r2SCAN predicts that Hf₄Ru₃Cu in Pmmm has a states at the Fermi level per eV per atom of its element (Hf 5d) of 0.48, a states at the Fermi level per eV per atom of its element (Ru 4d) of 0.20 and a states at the Fermi level per eV per atom of its element (Cu 3d) of 0.24. r2SCAN+rVV10 gives Ba₂Ag₃AuBi₄ in P4̄m2 a volume of 28.7 Å³/atom. HSE06 gives NaRhSeS in R3m a calculated least direct gap of 1.95 eV and a calculated band gap with spin-orbit coupling of 1.72 eV. r2SCAN+SOC predicts that AgGaI₂Br₂ in P1 has a valence spin splitting of 6 meV, a valence spin splitting coefficient α of 0.13 eV Å, a conduction spin splitting of 6 meV and a conduction spin splitting coefficient α of 0.25 eV Å. HSE06 gives PtAsP in P213 a calculated least direct gap of 1.79 eV, a calculated band gap with spin-orbit coupling of 1.11 eV and a calculated least direct gap with spin-orbit coupling of 1.79 eV. r2SCAN predicts that WMoRh₆ in P6̄m2 has a permittivity at 633 nm (ε1) of 12 and a permittivity at 633 nm (ε2) of 52. r2SCAN gives NiRhCuSb in F4̄3m a calculated band gap with spin-orbit coupling of 0.00 eV. r2SCAN gives NiAsF in P2₁ a mean Bader basin volume (Ni) of 10.8 Å³, a mean Bader basin volume (As) of 20.0 Å³ and a mean Bader basin volume (F) of 12.2 Å³. r2SCAN+U+rVV10 predicts that Co(H₂PO₄)₂·2H₂O in P2₁/c has a gap slope with pressure of -12.6 meV/GPa, a calculated gap slope with log volume of 0.60 eV, a calculated least direct gap slope with log volume of 0.60 eV, a log moment slope with log volume of 0.00 and a hydrostatic bulk modulus of 47.8 GPa. In the lab, Pt (Fm-3m) shows a plasma energy of 5.15 eV (Drude fit by eye to infrared optical constants). r2SCAN predicts that Pt in I4/mmm has a plasma frequency of 10.14 eV, a rms Fermi velocity of 7.54 ×10⁵ m/s, a resistivity times mean free path of 3.87 ×10⁻¹⁶ Ω m², a lowest plasma frequency of 9.89 eV, a highest plasma frequency of 10.62 eV and a resistivity times mean free path along best axis of 3.44 ×10⁻¹⁶ Ω m². r2SCAN+SOC gives Rb₆HgSe₄ in P6₃mc a valence spin splitting of 16 meV, a valence spin splitting coefficient α of 0.18 eV Å and a conduction spin splitting of 0.00 meV. r2SCAN gives Sc7Al3 in Immm an electrons outside the atoms per formula unit of 0.45. r2SCAN gives TbPdAs in Pnma a field gradient Vzz (As) of 11.6 ×10²¹ V/m², a field gradient's asymmetry (As) of 0.36, a quadrupole coupling size (As) of 87.0 MHz and a highest NQR line (As) of 44.4 MHz. r2SCAN+U gives Y₂MnHfO₆ in P2₁/c an electrons per atom (filled shells, O 2p) of 5.0 and a band centre from the valence band top (filled shells, O 2p) of -3.60 eV. r2SCAN gives Pd3AuB in C2/m an absorption of a small sphere in water (400 to 700 nm) of 24 μm²/μm³ and an absorption of a small sphere in water (700 to 1350 nm) of 5.1 μm²/μm³. r2SCAN predicts that Sc₃Pt₄Si₄ in Immm has a calculated band gap with spin-orbit coupling of 0.00 eV. HSE06 predicts that KSc₅Se₈ in C2/m has a calculated least direct gap of 2.05 eV, a calculated band gap with spin-orbit coupling of 1.75 eV and a calculated least direct gap with spin-orbit coupling of 1.93 eV. r2SCAN+rVV10 shifted to the HSE06 gap predicts that TlPbPmBr₆ in P3̄1c has a refractive index at long wavelengths of 2.00, an electronic permittivity of 4.01, a refractive index at 589 nm of 2.08, a birefringence at long wavelengths of 0.045, a birefringence at 589 nm of 0.052 and a Abbe number of 18. r2SCAN gives Zr₈N₇ in C2/m (remark: metallic, and in good metals electrons carry most of the heat) a bulk over shear modulus of 1.77, a longitudinal sound speed of 7.64 km/s, a transverse sound speed of 4.34 km/s, a mean sound speed of 4.83 km/s, a Debye temperature of 613 K and a minimum lattice thermal conductivity of 1.7 W/(m K). r2SCAN+SOC predicts that SrCa(OH)₂Cl₂ in P3m1 has a valence spin splitting of 0.00 meV and a conduction spin splitting of 0.00 meV. r2SCAN gives Ca2Pd3Si2 in C2/m a volume of 19.1 Å³/atom. r2SCAN predicts that half-Heusler HfPdSn in F4̄3m has an electrons per atom (filled shells, Hf 5d) of 2.9, a band centre from the valence band top (filled shells, Hf 5d) of -2.36 eV, an electrons per atom (filled shells, Pd 4d) of 9.1, a band centre from the valence band top (filled shells, Pd 4d) of -4.18 eV, an electrons per atom (filled shells, Sn 5s) of 1.3 and a band centre from the valence band top (filled shells, Sn 5s) of -7.81 eV. r2SCAN gives ScCu₂Si₃ in C2/m a mean Bader charge (Sc) of 1.60 e, a mean Bader charge (Cu) of -0.60 e and a mean Bader charge (Si) of -0.14 e. r2SCAN+U+rVV10 predicts that Cs3TlMn2Cl9 in P-3m1 has an energy of formation of -1.82 eV/atom.